1. palmierite-type Ba₃V₂O₈: rMGGAC (remark: doubtful: the differences between the cells may be largely numerical noise or rounding) median ħω of optical transitions 8.032 eV
2. ScNbO4 (space group C2/c): QSGW computed lowest direct band-gap energy E_dir 6.190 eV [experiment: ScNbO4 (P2/c): optical gap 4.8 eV (from a fit with excitons, not a Tauc plot, at room temperature, by diffuse reflectance, on a powder)]
3. W₄Ni₃ (space group No. 191): BEEF-vdW E_form 0.09 eV/atom
4. PdCd (space group No. 221): rSCAN cell volume per atom 17.0 A^3/atom [experiment: PdCd (P4/mmm): volume 16.64 Å³/atom (diffraction)]
5. Mg₃Ga₂O₆ (space group No. 160): HSEsol computed lowest direct band-gap energy E_dir 4.460 eV
6. Au8Ba2Bi3Sb (space group Pm): TASK density of states within about 0.4 eV of the Fermi energy 0.256 states/eV per atom
7. SrPbMgH6 (space group P3m1), +2.4% shear strain between [0001] and [1-100]: HSE06+BSE median ħω of optical transitions 4.117 eV
8. β-Y₂NCl₃, +1.2% strain applied along the [010] axis: HSE06 computed band gap 3.11 eV
9. B₅AlN₄P₂ (space group No. 146), ε_biax = -0.5% in the (0001) plane: HSE06 relative change in the (0001) interplanar spacing 0.267 %
10. IrNi₃SiGe (space group No. 187): LDA E_form -0.32 eV/atom
11. Si₆Sn₅ (space group No. 15): SG4 computed band gap 0.00 eV
12. W4Mo3 (space group I4/mmm), +2% uniaxial strain along [110], other dimensions held: r2SCAN average nearest-neighbor distance 2.739 Å, shortest center-to-vertex distance in the W coordination polyhedron 2.739 Å, first-shell W bond distance (max.) 2.780 Å
13. Sn₇Si₂C₃ (space group No. 8): OFR2 density of states within about 0.4 eV of the Fermi energy 0.144 states/eV per atom
14. MgZnSSe (space group No. 160): PBEsol cell volume per atom 22.5 A^3/atom
15. CrWN₂ (space group No. 25), ε_biax = -1.6% in the (001) plane: MACE-MPA-0 (machine-learned potential) strain energy 10.95 meV/atom, average in-plane stress (tensile positive) -12.44 GPa
16. Zr3Au2 (space group I4/mmm): PBEsol (remark: without LO-TO splitting) highest-frequency Γ mode without LO–TO splitting 209 cm-1
17. GaAl₇P₂As₆ (space group No. 6): r2SCAN hole conductivity effective mass (directional harmonic mean) 0.279 m0
18. Fe5Co2Ni5 (space group C2/m), +3.38% shear strain between [010] and [001]: HSEsol density of states within about 0.4 eV of the Fermi energy 0.308 states/eV per atom, degree of spin polarisation around EF -34.37 %, largest local spin magnetic moment μ_spin 3.312 μ_B
19. Rb₂LaSbTe₃S (space group No. 6): r2SCAN (remark: doubtful) electron effective mass m* 0.33 m0
20. Ti₅Fe₄Rh (space group No. 123): optB88-vdW cell volume per atom 13.3 A^3/atom
21. C4H6N6O3 (space group C2/c), at 3 GPa: r²SCAN+D3(BJ)-ATM hole conductivity effective mass (directional harmonic mean) 3.330 m0
22. Al₅BNP₃As₂ (space group No. 6), under biaxial strain of +2% in the (100) plane, other dimensions fixed: CAM-B3LYP computed band gap 3.61 eV
23. Pt2AuCu2Pd3 (space group C2/m), +1.2% uniaxial strain along [010]: r2SCAN density of states within about 0.2 eV of the Fermi energy 0.767 states/eV per atom, strain energy 0.642 meV/atom, uniaxial normal stress (compression negative) 1.324 GPa
24. WNi₄ (space group No. 87), +2.4% strain applied along the [110] axis: PET-OMat-S (machine-learned potential) cell volume per atom 11.8 A^3/atom [experiment: unstrained WNi4 (I4/m): volume 11.67 Å³/atom (diffraction)]
25. RuP (space group No. 71): r2SCAN density of states within about 0.2 eV of the Fermi energy 0.378 states/eV per atom, average vF 5.695 10⁵ m/s, Voigt–Reuss–Hill shear modulus 49.37 GPa, E_Hill 137.7 GPa, Voigt-Reuss-Hill Poisson ratio ν_VRH 0.395, longitudinal acoustic velocity (polycrystalline average) 5.935 km/s
26. CaIn₂Pb (space group No. 123): PET-MAD-S 1.6 (machine-learned potential) cell volume per atom 27.1 A^3/atom
27. corundum-type In₂S₃, +1% strain applied along the [112̄0] axis: HSE06 cell volume per atom 22.2 A^3/atom [experiment: unstrained In2S3 (R-3c): volume 21.83 Å³/atom (diffraction)]
28. Nb₂ReS₆ (space group No. 8): vdW-DF-C09 E_form -1.34 eV/atom
29. Ca₂Co₃Au (space group No. 166): r²SCAN+rVV10 lowest optical phonon frequency at Γ (imaginary shown as negative) 114.4 cm-1
30. ordered Ga₀.₅Al₀.₅N (space group No. 8): PBE0@PBE computed lowest direct band-gap energy E_dir 4.935 eV
31. stannite-type CuMn₂InSe₄, -1% strain applied along the [110] axis: MACE-MPA-0 (machine-learned potential) strain energy 0.319 meV/atom, uniaxial normal stress (compression negative) -0.398 GPa
32. Tl2AgSb (space group Amm2), at 0.5 GPa: r2SCAN density of states within about 0.2 eV of the Fermi energy 0.306 states/eV per atom, average vF 8.118 10⁵ m/s